We ran revTPSS on vanadium niobium nitride (VNb2N3) (space group Cm, no. 8) (at the lattice parameters of TaNb2N3) and found that its computed bandgap energy is 0.00 eV. When α-gallium mononitride is calculated with GFN1-xTB (tight binding) (remark: without LO-TO splitting), the highest optical phonon frequency at Γ is 461 1/cm. In the lab, it shows a highest zone-centre phonon of 692 cm⁻¹ (300 K, inelastic x-ray scattering). When yttrium aluminum germanide (YAl2Ge2) (space group P-3m1, no. 164) is calculated with rev-vdW-DF2, the lowest optical phonon frequency at Γ (imaginary shown as negative) is 105.0 1/cm. When Ge5SSe3Te (space group R3m, no. 160) is calculated with HSEsol, the me* is 0.31 m₀. We ran DFT (r2SCAN) on the Ti-Rh-Mn compound Ti3RhMn2 (space group P4/mmm, no. 123) (remark: doubtful) and found that its electronic DOS in a window of about ±0.4 eV centered on the Fermi energy is 0.557 states/eV per atom, its spin polarization P close to the Fermi level is -58.33 %, its largest normal-mode wavenumber at the simulation cell's Brillouin-zone center is 328.6 1/cm and its highest spin moment of any atom is 1.078 μB. When VWGe (space group P-62m) is calculated with PET-OMAD-S (machine-learned potential), the atomic volume is 14.5 Å³/atom. We ran DFT (r2SCAN) on lithium indium ditelluride (space group P-3m1, no. 164) (pressure: 2 GPa) and found that its computed direct band gap is 1.259 eV. As measured, LiInTe2 (tetragonal, I-42d) at ambient pressure has a band gap of 1.5 eV (direct). When the Rh-Ni-Al compound Rh2NiAl (space group P4/mmm, no. 123) is calculated with HSEsol, the lowest optical phonon frequency at Γ (imaginary shown as negative) is 144.6 1/cm. We ran DFT-PBEsol on the Ru-Ir-Cu-Al compound RuIrCuAl3 (space group P2/m, no. 10) and found that its lowest optical phonon frequency at Γ (imaginary shown as negative) is 66.00 1/cm, its electron-phonon coupling strength λ is 0.283 and its mean free path of electrons at room temperature is 12.50 nm. We ran DFT (LDA) on BaB2SnO6 (space group R-3) (remark: doubtful: it includes the strain energy of another functional's geometry) and found that its ΔHf is -2.76 eV/atom. We ran hybrid DFT (HSE06) on the Hf-Fe compound HfFe5 (space group P2/m, no. 10) and found that its magnetic moment is 2.13 μB per atom. We ran hybrid DFT (HSE06) on calcium hafnium zirconium nitride (Ca3HfZr2N6) (space group C2/m, no. 12) and found that its largest normal-mode wavenumber at the simulation cell's Brillouin-zone center is 628.9 1/cm and its mixing energy relative to CaHfN2 and CaZrN2 in the R-3m structure is 0.509 meV/atom. When SrCuO2 (space group Cmcm) is calculated with HISS, the highest spin moment of any atom is 0.767 μB. We ran PET-OMAD-S+D3(BJ) (machine-learned potential) on xenon(II) fluoride (space group I4/mmm, no. 139) (pressure: 6 GPa) (remark: without LO-TO splitting) and found that its highest optical phonon frequency at Γ is 492 1/cm. When In3GaTeS3 (space group Pm) is calculated with DFT-PBEsol, the atomic volume is 24.4 Å³/atom. When the Y-Ru-Ga compound YRuGa (space group P-6m2, no. 187) is calculated with BEEF-vdW, the lowest optical phonon frequency at Γ (imaginary shown as negative) is 110.1 1/cm. When the Ti-Nb-Pd compound Ti3NbPd8 (space group C2/m, no. 12) is calculated with DFT-PBEsol, the atomic volume is 15.0 Å³/atom. We ran HISS+SOC on rocksalt hafnium(III) nitride (space group Fm-3m, no. 225) (uniaxial [111] strain of -2.4%) and found that its atomic volume is 11.3 Å³/atom. As measured, unstrained HfN (Fm-3m) has a volume of 11.53 Å³/atom (diffraction). When francium cadmium chloride (FrCdCl3) (space group Pm-3m, no. 221) (strained +2.25% in shear between [110] and [001]) is calculated with PBEsol+SOC, the computed bandgap energy is 1.58 eV. We ran DFT-PBEsol on the Ag-Cu-Al compound AgCuAl2 (space group P63mc, no. 186) and found that its B0 is 114 GPa. When the Zr-Cu-Sn compound Zr2CuSn (space group P4/mmm, no. 123) (at the lattice parameters of Ti2CuSn) is calculated with optPBE-vdW, the electronic DOS in a window of about ±0.2 eV centered on the Fermi energy is 0.847 states/eV per atom. When scandium yttrium aluminum nitride (Sc4YAl3N8) (space group R3m, no. 160) is calculated with DFT-PBEsol, the atomic volume is 10.5 Å³/atom. We ran PET-OMat-S (machine-learned potential) on the Pd-Ag compound PdAg (space group Pmmn, no. 59) and found that its atomic volume is 16.5 Å³/atom. When Ca3MgPSbI2 (space group Pm, no. 6) (at the lattice parameters of Ca3MgPAsI2) is calculated with DFT (r2SCAN), the average nearest-neighbor distance is 2.862 Å and the average distance from the Sb site to its 6 nearest neighbors is 2.953 Å. We ran DFT (r2SCAN) on magnesium zinc sulfide (MgZn5S6) (space group P3m1, no. 156) (remark: without LO-TO splitting) and found that its highest optical phonon frequency at Γ is 404 1/cm. When Be3Mn3Se4Te2 (space group P3m1) is calculated with HLE17 (remark: not the ground state), the magnetic moment is 1.25 μB per atom. We ran PBEsol+DMFT on the Y-Ru-Cu compound Y4RuCu3 (space group P4/mmm, no. 123) and found that its computed bandgap energy is 0.00 eV. We ran PET-OMAD-S+D3(BJ) (machine-learned potential) on BaCdOSe (space group P63mc, no. 186) and found that its elastic stiffness constant C44 is 24.71 GPa, its VRH Poisson's ratio is 0.323, its longitudinal sound speed in the polycrystalline material is 3.736 km/s, its polycrystalline shear wave velocity is 1.912 km/s and its Debye temperature (elastic) is 221.4 K. We ran PET-OMAD-S (machine-learned potential) on magnesium copper arsenide (MgCuAs) (space group P63/mmc, no. 194) and found that its VRH shear modulus G is 39.23 GPa, its E_VRH is 100.5 GPa, its elastic stiffness constant C11 is 178.7 GPa, its elastic stiffness constant C12 is 101.9 GPa, its elastic stiffness constant C13 is 13.81 GPa and its elastic stiffness constant C33 is 119.8 GPa. When AlInGaBAs4 (space group Pm, no. 6) is calculated with r²SCAN+rVV10, the me* is 0.21 m₀. When barium yttrium fluoride (BaYF5) (space group P4/mmm, no. 123) (-2.25% (001) biaxial strain) is calculated with DFT (LDA), the average electronic part of the relative permittivity is 2.728, the polarization-averaged long-wavelength refractive index is 1.652 and the optical anisotropy Δn (ne − no) is -0.021. When hafnium palladium germanide (HfPdGe) (space group F-43m, no. 216) is calculated with DFT (r2SCAN), the D_calc is 10.51 g/cm^3, the average nearest-neighbor distance is 2.637 Å, the unit-cell parameter a is 6.091 Å and the average distance from the Hf site to its 4 nearest neighbors is 2.637 Å.